compound, space group, theory, remark, result, observed
tantalum niobium nitride (Ta2NbN3), #155, PBE, -, arithmetic mean of the Voigt and Reuss shear moduli 232.1 GPa; Hill Young's modulus E_H 563.9 GPa; maximum phonon frequency at Γ (simulation cell) 565.1 cm^-1; enthalpy of mixing ΔH_mix from the P-6m2 end members TaN and NbN -3.150 meV per atom, -
Cd2SSe, #115, PBEsol, -, arithmetic mean of the Voigt and Reuss shear moduli 16.39 GPa; Hill Young's modulus E_H 44.86 GPa; elastic constant C11 84.42 GPa; elastic constant C12 35.79 GPa; elastic constant C13 50.63 GPa; elastic constant C33 69.07 GPa, -
BaNbO3, P63/mmc, MACE-MPA-0 (machine-learned potential), -, arithmetic mean of the Voigt and Reuss shear moduli 57.02 GPa; Hill Young's modulus E_H 149.9 GPa; elastic constant C11 203.5 GPa; elastic constant C12 90.57 GPa; elastic constant C13 98.83 GPa; elastic constant C33 231.1 GPa, -
HfZr2CN2, #107, SevenNet-0 (machine-learned potential), -, arithmetic mean of the Voigt and Reuss shear moduli 116.6 GPa; Hill Young's modulus E_H 301.4 GPa; elastic constant C11 388.6 GPa; elastic constant C12 200.3 GPa; elastic constant C13 130.8 GPa; elastic constant C33 478.3 GPa, -
scandium indium gallium oxide (ScIn6GaO12), #146, MACE-MPA-0 (machine-learned potential), -, arithmetic mean of the Voigt and Reuss shear moduli 63.72 GPa; Hill Young's modulus E_H 168.2 GPa; maximum phonon frequency at Γ (simulation cell) 600.2 cm^-1; enthalpy of mixing ΔH_mix from the R32 end members In3GaO6 and ScIn3O6 4.675 meV per atom; isotropic Poisson ratio (VRH) 0.320; isotropic aggregate V_P 6.071 km s⁻¹, -
lithium tantalum niobium oxide (Li2TaNbO6), #146, LDA, -, arithmetic mean of the Voigt and Reuss shear moduli 85.16 GPa; Hill Young's modulus E_H 210.8 GPa; isotropic Poisson ratio (VRH) 0.238; isotropic aggregate V_P 6.293 km s⁻¹; polycrystalline transverse sound velocity 3.692 km s⁻¹; elastic-constant Debye temperature T_D 561.9 K, -
antiperovskite Ca3SnO, #221, PBEsol+D3, doubtful, arithmetic mean of the Voigt and Reuss shear moduli 52.86 GPa; Hill Young's modulus E_H 124.2 GPa; elastic constant C11 127.2 GPa; elastic constant C12 32.04 GPa; elastic constant C44 56.70 GPa; isotropic Poisson ratio (VRH) 0.175, -
Sn2GeSe6, #162, PET-OMAD-S+D3(BJ) (machine-learned potential), -, arithmetic mean of the Voigt and Reuss shear moduli 17.93 GPa; Hill Young's modulus E_H 47.62 GPa; elastic constant C11 113.2 GPa; elastic constant C12 44.37 GPa; elastic constant C13 37.94 GPa; elastic constant C33 36.38 GPa, -
RbAlGeO4, #173, MACE-MPA-0 (machine-learned potential), -, arithmetic mean of the Voigt and Reuss shear moduli 33.56 GPa; Hill Young's modulus E_H 84.31 GPa; elastic constant C11 90.10 GPa; elastic constant C12 30.65 GPa; elastic constant C13 32.13 GPa; elastic constant C33 168.0 GPa, -
diamond cubic Si, Fd-3m, SevenNet-l3i5 (machine-learned potential), -, arithmetic mean of the Voigt and Reuss shear moduli 48.13 GPa; Hill Young's modulus E_H 123.0 GPa; elastic constant C11 141.9 GPa; elastic constant C12 67.77 GPa; elastic constant C44 57.34 GPa; isotropic Poisson ratio (VRH) 0.278, "shear modulus 66.5 GPa, Young's modulus 160 GPa (298 K), C11 167.5 GPa (diamond), C12 64 GPa (single crystal, 300 K), C44 80 GPa (cubic), Poisson's ratio 0.23 (polycrystal)"
InGa3P2As2, #42, SevenNet-0 (machine-learned potential), -, arithmetic mean of the Voigt and Reuss shear moduli 27.80 GPa; Hill Young's modulus E_H 72.96 GPa; enthalpy of mixing ΔH_mix from the P-4m2 end members In2PAs and Ga2PAs 9.855 meV per atom; isotropic Poisson ratio (VRH) 0.312; empirically estimated Vickers hardness 4.198 GPa; isotropic aggregate V_P 4.628 km s⁻¹, -
Mn3Cu2AuSn2, Pm, MACE-MPA-0 (machine-learned potential), -, arithmetic mean of the Voigt and Reuss shear moduli 32.39 GPa; Hill Young's modulus E_H 85.45 GPa; maximum phonon frequency at Γ (simulation cell) 185.4 cm^-1; isotropic Poisson ratio (VRH) 0.319; isotropic aggregate V_P 3.585 km s⁻¹; polycrystalline transverse sound velocity 1.847 km s⁻¹, -
scandium aluminum indium oxide (ScAlIn2O6), #146, PBEsol, -, arithmetic mean of the Voigt and Reuss shear moduli 85.88 GPa; Hill Young's modulus E_H 222.5 GPa; elastic constant C11 330.7 GPa; elastic constant C12 153.2 GPa; elastic constant C13 111.0 GPa; elastic constant C33 247.7 GPa, -
scandium aluminum gallium sulfide (ScAl3Ga4S12), #146, PET-OMat-S (machine-learned potential), -, arithmetic mean of the Voigt and Reuss shear moduli 32.49 GPa; Hill Young's modulus E_H 86.51 GPa; maximum phonon frequency at Γ (simulation cell) 380.8 cm^-1; isotropic Poisson ratio (VRH) 0.332; isotropic aggregate V_P 6.056 km s⁻¹; polycrystalline transverse sound velocity 3.040 km s⁻¹, -
hafnium titanium nitride (HfTiN2), #123, SevenNet-l3i5 (machine-learned potential), -, arithmetic mean of the Voigt and Reuss shear moduli 131.9 GPa; Hill Young's modulus E_H 340.9 GPa; enthalpy of mixing ΔH_mix from the Fm-3m end members TiN and HfN 31.67 meV per atom; isotropic Poisson ratio (VRH) 0.292; isotropic aggregate V_P 6.769 km s⁻¹; polycrystalline transverse sound velocity 3.668 km s⁻¹, -
Ge2SSe, #31, rev-vdW-DF2, -, arithmetic mean of the Voigt and Reuss shear moduli 20.24 GPa; Hill Young's modulus E_H 49.27 GPa; isotropic Poisson ratio (VRH) 0.217, -
titanium tantalum oxide (TiTaO4), #31, SevenNet-l3i5 (machine-learned potential), -, arithmetic mean of the Voigt and Reuss shear moduli 77.09 GPa; Hill Young's modulus E_H 199.7 GPa; maximum phonon frequency at Γ (simulation cell) 616.9 cm^-1, -
GeSi3, #8, PET-OMat-S (machine-learned potential), -, arithmetic mean of the Voigt and Reuss shear moduli 57.03 GPa; Hill Young's modulus E_H 138.1 GPa; isotropic Poisson ratio (VRH) 0.211; isotropic aggregate V_P 7.109 km s⁻¹; polycrystalline transverse sound velocity 4.302 km s⁻¹; elastic-constant Debye temperature T_D 512.0 K, -
MoW2O9, P-3m1, MACE-MPA-0 (machine-learned potential), -, arithmetic mean of the Voigt and Reuss shear moduli 109.9 GPa; Hill Young's modulus E_H 278.6 GPa; maximum phonon frequency at Γ (simulation cell) 998.4 cm^-1, -
zinc cadmium mercury sulfide (ZnCdHg8S10), #21, PET-MAD-S 1.6+D3(BJ) (machine-learned potential), -, arithmetic mean of the Voigt and Reuss shear moduli 12.93 GPa; Hill Young's modulus E_H 36.15 GPa; maximum phonon frequency at Γ (simulation cell) 297.7 cm^-1; enthalpy of mixing ΔH_mix from the I-4m2 end members CdHg4S5 and ZnHg4S5 -2.428 meV per atom, -
gamma-CuBr, -, PBEsol, -, arithmetic mean of the Voigt and Reuss shear moduli 12.74 GPa; Hill Young's modulus E_H 35.48 GPa; elastic constant C11 64.21 GPa; elastic constant C12 50.12 GPa; elastic constant C44 18.94 GPa; isotropic Poisson ratio (VRH) 0.392, "C11 43.5 GPa, C12 34.9 GPa, C44 14.7 GPa"
RbK3Bi8 intermetallic, #115, PET-MAD-S 1.6 (machine-learned potential), -, arithmetic mean of the Voigt and Reuss shear moduli 10.30 GPa; Hill Young's modulus E_H 27.82 GPa; maximum phonon frequency at Γ (simulation cell) 110.6 cm^-1; isotropic Poisson ratio (VRH) 0.351; isotropic aggregate V_P 2.502 km s⁻¹; polycrystalline transverse sound velocity 1.200 km s⁻¹, -
niobium vanadium carbide (NbVC), #11, SevenNet-0 (machine-learned potential), -, arithmetic mean of the Voigt and Reuss shear moduli 69.00 GPa; Hill Young's modulus E_H 183.2 GPa, -
Pt2GeSi, #11, MACE-MPA-0 (machine-learned potential), -, arithmetic mean of the Voigt and Reuss shear moduli 56.26 GPa; Hill Young's modulus E_H 152.1 GPa, -
InAu2Bi intermetallic, #187, PET-OMAD-S (machine-learned potential), -, arithmetic mean of the Voigt and Reuss shear moduli 17.50 GPa; Hill Young's modulus E_H 49.06 GPa; elastic constant C11 97.00 GPa; elastic constant C12 73.65 GPa; elastic constant C13 69.95 GPa; elastic constant C33 139.0 GPa, -
In2Ga2P3As, #38, PET-OMat-S (machine-learned potential), -, arithmetic mean of the Voigt and Reuss shear moduli 35.13 GPa; Hill Young's modulus E_H 88.48 GPa; isotropic Poisson ratio (VRH) 0.260; empirically estimated Vickers hardness 5.304 GPa; isotropic aggregate V_P 4.856 km s⁻¹; polycrystalline transverse sound velocity 2.767 km s⁻¹, -
aluminum gallium hydride (AlGa3H12), #166, PET-OMat-S (machine-learned potential), -, arithmetic mean of the Voigt and Reuss shear moduli 27.16 GPa; Hill Young's modulus E_H 61.78 GPa; maximum phonon frequency at Γ (simulation cell) 1725 cm^-1; enthalpy of mixing ΔH_mix from the Fd-3m end members AlH3 and GaH3 10.85 meV per atom, -
In2Ga2AlSb3As2, #8, MACE-MPA-0 (machine-learned potential), -, arithmetic mean of the Voigt and Reuss shear moduli 22.81 GPa; Hill Young's modulus E_H 59.02 GPa; maximum phonon frequency at Γ (simulation cell) 316.6 cm^-1; enthalpy of mixing ΔH_mix from the Cm end members In2Ga2AlSb5 and In2Ga2AlAs5 15.88 meV per atom; isotropic Poisson ratio (VRH) 0.294; empirically estimated Vickers hardness 3.444 GPa, -
CsRbNaScF6, #216, LDA, -, arithmetic mean of the Voigt and Reuss shear moduli 30.34 GPa; Hill Young's modulus E_H 76.36 GPa; enthalpy of mixing ΔH_mix from the Fm-3m end members Rb2NaScF6 and Cs2NaScF6 3.310 meV per atom, -
CoNiTiSnO6, #146, MACE-MPA-0 (machine-learned potential), -, arithmetic mean of the Voigt and Reuss shear moduli 72.48 GPa; Hill Young's modulus E_H 191.0 GPa; elastic constant C11 281.0 GPa; elastic constant C12 140.0 GPa; elastic constant C13 114.6 GPa; elastic constant C33 273.3 GPa, -
zirconium titanium silicide (ZrTiSi2), #26, SevenNet-l3i5 (machine-learned potential), -, arithmetic mean of the Voigt and Reuss shear moduli 75.98 GPa; Hill Young's modulus E_H 193.6 GPa; isotropic Poisson ratio (VRH) 0.274; isotropic aggregate V_P 7.062 km s⁻¹; polycrystalline transverse sound velocity 3.939 km s⁻¹; elastic-constant Debye temperature T_D 512.4 K, -
zirconium tantalum molybdenum silicide (ZrTaMo2Si8), #21, PET-OMAD-S (machine-learned potential), -, arithmetic mean of the Voigt and Reuss shear moduli 111.0 GPa; Hill Young's modulus E_H 273.6 GPa; maximum phonon frequency at Γ (simulation cell) 426.6 cm^-1, -